Calculated properties

At the r2SCAN meta-GGA level, Cd4SSe2Te (P3m1) shows a lattice constant a of 4.371 Å, a c-axis lattice parameter of 14.27 Å, a density of 5.395 g cm⁻³, an avg. NN distance rNN of 2.643 Å, a minimum first-shell distance around Se of 2.664 Å and a distance from selenium to the furthest atom in its first coordination sphere of 2.668 Å.
According to PET-OMat-S+D3(BJ) (machine-learned potential), CdMgSSe (R3m) has a cell volume per atom of 25.4 A^3/atom.
According to MACE-MPA-0+D3(BJ) (machine-learned potential), Zr5SiN8 (R-3m) has a bulk modulus B of 189 GPa.
At the DFT (PBEsol) level, Zn8S5Se3 (P3m1) (-2% biaxial strain in the (0001) plane) shows an effective mass of electrons of 0.14 m0.
At the DFT (PBE) level, Ge2N2O (Imm2) (+3% uniaxial strain parallel to [010]) shows a calculated electronic band gap of 2.25 eV.
At the PET-OMAD-S (machine-learned potential) level, Ni3O2 (R-3m) shows a cell volume per atom of 10.9 A^3/atom.
At the DFT (PBEsol) level, Fe2CoNiB4 (Pm) (under biaxial strain of +3% in the (010) plane) shows a magnetic moment per atom of 0.17 Bohr magnetons per atom.
According to DFT (PBEsol), PbSiC2 (P-4m2) has a directionally averaged hole effective mass (harmonic mean) of 0.249 m0.
According to PET-OMat-S (machine-learned potential), CoNi4Cu5 (P-6m2) (under biaxial strain of +1.5% in the (0001) plane) has an energy relative to the unstrained structure of 5.466 meV per atom and a direction-averaged in-plane stress σip (positive for tension) of 4.940 GPa.
At the DFT (PBE) level, Au (gold) (Fm-3m) shows a C44 of 29.34 GPa, an isotropic Poisson ratio (VRH) of 0.433, a longitudinal sound velocity vl (polycrystalline) of 3.081 km s⁻¹, a polycrystalline shear wave velocity of 1.061 km s⁻¹ and an elastic Debye temperature θD of 137.4 K. Experiment gives it a C44 of 42 GPa (fcc), a Poisson's ratio of 0.44 (fcc), a longitudinal speed of sound of 3.24 km/s (polycrystal, 295 K), a transverse speed of sound of 1200 m/s (293 K, hard-drawn) and a Debye temperature of 165 K (fcc, 0 K, calorimetric).
At the EAM (force field) level, Fe6CoPt (P4/mmm) (under biaxial strain of +0.5% in the (001) plane) shows an energy relative to the unstrained structure of 0.391 meV per atom and a direction-averaged in-plane stress σip (positive for tension) of 1.087 GPa.
According to MACE-MPA-0 (machine-learned potential), BaSrNb2O6 (Fm-3m) (remark: without LO-TO splitting) has a highest-frequency Γ mode without LO–TO splitting of 657 cm-1.